First-principles data

orthorhombic NbTiSi4 (010) [Amm2], film 7.0 angstroms in thickness
functional: PBE+D2
computed band-gap energy: 0.0 eV

orthorhombic ordered In0.5Al0.5BP2 [Amm2]
functional: SCAN
computed band-gap energy: 0.7 eV

hexagonal BP [P6_3/mmc], sheet, number of layers: 2
functional: r²SCAN
computed band-gap energy: 0.6 eV
lab value: bulk BP (zincblende, F-43m): band gap 2.1 eV (300 K)

hcp Cu (0001), film 12.5 angstroms in thickness
functional: DFT-LDA
computed band-gap energy: 0.0 eV
lab value: bulk Cu (Fm-3m): band gap 0 eV (a metal, no gap)

Sn2SiGe3N8 [Pm]
functional: PBE0
computed band-gap energy: 3.6 eV

monoclinic ordered MoS0.5Se1.5 [C2/m], sheet, number of layers: 2
functional: PBE+D3(BJ)
computed band-gap energy: 1.0 eV

PdP2 [C2/c], (001) surface, 5.0 Å film
functional: HSE
computed band-gap energy: 0.0 eV
lab value: bulk PdP2 (C2/c): band gap 0.65 eV

monoclinic ordered As2S1.5Se1.5 [Cm], sheet, number of layers: 2
functional: PBE+D3(BJ)
computed band-gap energy: 0.8 eV
lab value: bulk As2S1.5Se1.5 (amorphous): optical gap 2.0 eV